- intermetallic NiZnSn2 (space group No. 164), at 2.5 GPa: DFT (PBEsol) (remark: without LO-TO splitting) highest zone-center phonon 250 cm-1
- Zn3S2Se (space group I-4m2), -1.5% biaxial strain in the (001) plane: PET-OMAD-S (machine-learned potential) energy relative to the unstrained cell 2.486 meV/atom, mean in-plane stress, positive in tension -1.329 GPa
- Ge9Si5 (space group No. 160): Tersoff (force field) lowest optical phonon at the zone centre (negative if imaginary) 48.80 cm⁻¹
- thulium chromium iron boride (Tm2CrFeB4) (space group No. 59): DFT (PBE) lattice constant a 3.376 Å, lattice constant b 10.17 Å, lattice constant c 5.854 Å
- boron nitride, 2D slab: DFT (PBEsol) mean in-plane Young's modulus of the sheet 277.0 N/m
- zinc germanium nitride (space group No. 160), -2% uniaxial deformation along [0001]: PET-OMAD-S+D3(BJ) (machine-learned potential) energy relative to the unstrained cell 4.131 meV/atom, uniaxial stress, positive in tension -5.755 GPa
- copper aluminum gallium oxide (Cu2AlGaO4) (space group No. 164): GW (G₀W₀@PBEsol) calculated band gap 2.3 eV [lab value: CuAl0.5Ga0.5O2 (alloy, R-3m): band gap 2.84 eV (optical absorption)]
- tantalum manganese cobalt carbide (Ta6MnCoC8) (space group No. 12): DFT (PBE) density of states within about 0.4 eV of the Fermi level 0.479 states/eV per atom
- β-platinum(II) iodide, under +1.5% shear between [100] and [010]: PBE0@PBE calculated smallest direct gap 2.419 eV
- ordered WSe1.25Te0.75 (space group No. 8): PBE+D3(BJ) lattice constant a 27.11 Å, lattice constant b 3.361 Å, lattice constant c 5.800 Å, density 9.696 g/cm³, mean distance to the nearest neighbour 2.580 Å, β of the conventional cell 101.3 °
- PtNiCu3 (space group R3m), +3% biaxial strain in the (0001) plane: DFT (LDA) magnetic moment 0.1 μB/atom
- Ge2S5Sc2 (space group No. 164): DFT (LDA) volume 19 Å³/atom